Computed values

Crystal & Symmetry & Case & Theory & Remark & Result & experiment \\
\hline
ordered Ta$_{0.5}$Nb$_{0.5}$C & P3m1, No. 156 & - & r²SCAN & - & volume 11 Å³ per atom & - \\
ordered MgS$_{0.5}$Se$_{0.5}$ & P$\bar{4}$m2, No. 115 & - & PET-OMAD-S (machine-learned potential) & - & energy of formation -1.3 eV per atom & - \\
NaNbS$_{3}$ & R3c, No. 161 & - & GGA-PBE & - & calculated band gap 0.9 eV & - \\
CoAg & P-6m2 & on the lattice of CoCu & GGA-PBEsol & - & net moment 0.8 μB per atom & - \\
NaNbSSe & P$\bar{6}$m2, No. 187 & -2.25% uniaxial strain parallel to [0001] & GGA-PBE & - & calculated band gap 0.6 eV & - \\
GeHf$_{2}$O$_{6}$ & C222, No. 21 & at a pressure of 0.5 GPa & GGA-PBE & doubtful & hole mass (harmonic mean over directions) 2.810 m_e & - \\
ScAuGa & P63mc & +1.6% biaxial strain in the (0001) plane, other dimensions held & LAK & - & calculated band gap 0.0 eV & - \\
CaMg$_{2}$Sb$_{2}$ & P$\bar{3}$m1, No. 164 & +2.4% uniaxial strain parallel to [1$\bar{1}$00] & GGA-PBE & - & lattice constant a 4.766 Å; lattice constant c 7.543 Å; density 3.776 g/cm³; mean distance to the nearest neighbour 2.958 Å; shortest distance from Sb to its first shell of neighbours 2.879 Å; longest distance from Sb to its first shell of neighbours 3.327 Å & unstrained CaMg2Sb2 (Al2CaSi2 type, P-3m1): density = 3.95 g/cm³ (direct density measurement); unstrained CaMg2Sb2 (CaAl2Si2 type, trigonal, P-3m1): a = 4.66, c = 7.58 Å (literature diffraction) \\
fcc titanium & - & - & GFN1-xTB (tight binding) & - & shear modulus (Hill average) 63.19 GPa; Young's modulus (Hill average) 166.9 GPa; elastic constant C11 226.2 GPa; elastic constant C12 119.4 GPa; elastic constant C44 70.69 GPa & Ti (P63/mmc): shear modulus = 46 GPa (ultrasonic pulse-echo), Young's modulus = 103 GPa \\
B2 AuCd & - & biaxial ε$_{∥}$ = +0.5%, (110) plane & r²SCAN & - & density of states within about 0.2 eV of the Fermi level 0.237 states/eV per atom; mean Fermi velocity 15.79 10⁵ m/s; energy relative to the unstrained cell 0.373 meV/atom; mean in-plane stress, positive in tension 0.817 GPa & - \\
h-magnesium oxide & P6$_{3}$/mmc, No. 194 & biaxial ε$_{∥}$ = -1.6%, (11$\bar{2}$0) plane & PET-OMat-S (machine-learned potential) & - & volume 11 Å³ per atom & unstrained MgO (Fm-3m): volume = 9.34 Å³/atom (diffraction) \\
Ba2ZrTiO6 & P4/mmm & at 8 GPa & GGA-PBEsol & doubtful & mean electron mass 0.64 electron masses & - \\
tungsten dioxide & P6$_{3}$/mmc, No. 194 & - & PBE+D3(BJ) & - & volume 12 Å³ per atom & WO2 (P21/c): volume = 11.09 Å³/atom (diffraction) \\
cubic silver(I) oxide & - & biaxial ε$_{∥}$ = +1.6%, (110) plane & r²SCAN & - & lowest optical phonon at the zone centre (negative if imaginary) 43.58 cm⁻¹ & - \\
fcc ruthenium & - & - & SevenNet-l3i5 (machine-learned potential) & - & volume 14 Å³ per atom & Ru (P63/mmc): volume = 13.55 Å³/atom (diffraction) \\
HfTe2 & P-3m1 & - & vdW-DF2 & - & volume 35 Å³ per atom & - \\
ordered CdS$_{0.4}$Se$_{0.6}$ & C2/m, No. 12 & +4.5% [100]/[010] shear strain & r²SCAN & - & energy relative to the unstrained cell 5.179 meV/atom; shear stress 1.677 GPa & - \\
ordered Ge$_{0.5}$Si$_{0.5}$C & R3m, No. 160 & - & GGA-PBEsol & without LO-TO splitting & top optical phonon 809 cm⁻¹ & - \\
Ag$_{5}$Sr$_{2}$Zn$_{5}$ & P6mm, No. 183 & biaxial ε$_{∥}$ = +1.5%, (0001) plane & GGA-PBE & - & mean in-plane stress, positive in tension 1.280 GPa & - \\
ordered Sn$_{0.5}$Si$_{0.5}$O$_{2}$ & P2$_{1}$, No. 4 & - & SCAN & - & mean electron mass 0.53 electron masses & - \\
TiHf2NbO8 & P2 & - & r²SCAN & doubtful: it includes the strain energy of another functional's geometry & energy of formation -3.5 eV per atom & - \\
HfMoN$_{2}$ & P$\bar{3}$m1, No. 164 & biaxial ε$_{∥}$ = +3%, (0001) plane & GGA-PBE & - & energy relative to the unstrained cell 28.56 meV/atom; mean in-plane stress, positive in tension 13.23 GPa & - \\
Ge3Pb3C2 & R3m & - & GGA-PBEsol & doubtful: it includes the strain energy of another functional's geometry & energy of formation 0.6 eV per atom & - \\
lead iron tantalate & P4/mmm, No. 123 & - & GGA-PBEsol & - & net moment 0.4 μB per atom & - \\